Simulation summary

## CdI2-type silicon disulfide, +1.5% uniaxial strain along [11-20]
PET-OMAD-S+D3(BJ) (machine-learned potential) results
atomic volume: 16.9 A^3/atom
expt.: unstrained SiS2 (I-42d): volume 21.34 Å³/atom (diffraction)

## CGe2Pb4Si [#121]
r2SCAN results
atomic volume: 27.7 A^3/atom

## NaLaBi2O6 [R3]
PBEsol results
atomic volume: 15.4 A^3/atom

## L12 Ni3Fe [#221]
r2SCAN results
atomic volume: 10.8 A^3/atom
expt.: volume 11.14 Å³/atom (diffraction)

## MnP-type nickel monosilicide [#62], +2% biaxial strain in the (100) plane
HSE06 results
atomic volume: 12.0 A^3/atom
expt.: unstrained NiSi (Pnma): volume 12.10 Å³/atom (diffraction)

## TiWCu [#129], +3.6% biaxial strain in the (110) plane
BEEF-vdW results
atomic volume: 15.6 A^3/atom

## Ta7Mo [#65]
EAM (force field) results
atomic volume: 17.7 A^3/atom

## In5GaAs2Sb4 [#5], +1.5% biaxial strain in the (001) plane
PBEsol results
atomic volume: 31.8 A^3/atom

## CaZrBi2 [R-3m], +2.4% uniaxial strain along [1-100]
r2SCAN results
atomic volume: 30.3 A^3/atom

## K3HCl2 [#164]
r2SCAN results
atomic volume: 28.6 A^3/atom

## Sr2RuGa [R3m]
SevenNet-l3i5 (machine-learned potential) results
atomic volume: 34.1 A^3/atom

## B2 PdCu, -1% biaxial strain in the (111) plane
TM results
atomic volume: 12.9 A^3/atom
expt.: unstrained PdCu (Pm-3m): volume 13.34 Å³/atom (diffraction)

## Lu2Sn2O7 [C2/m]
vdW-DF results
atomic volume: 16.7 A^3/atom

## CoPt3O6 [Cmmm], at 8 GPa
r2SCAN results
remark: not the ground state
atomic volume: 10.8 A^3/atom

## Ag2HgSiSe4 [Pmn21]
MACE-MPA-0 (machine-learned potential) results
atomic volume: 26.9 A^3/atom

## Sc4C2SbTe [#187]
r2SCAN results
atomic volume: 18.1 A^3/atom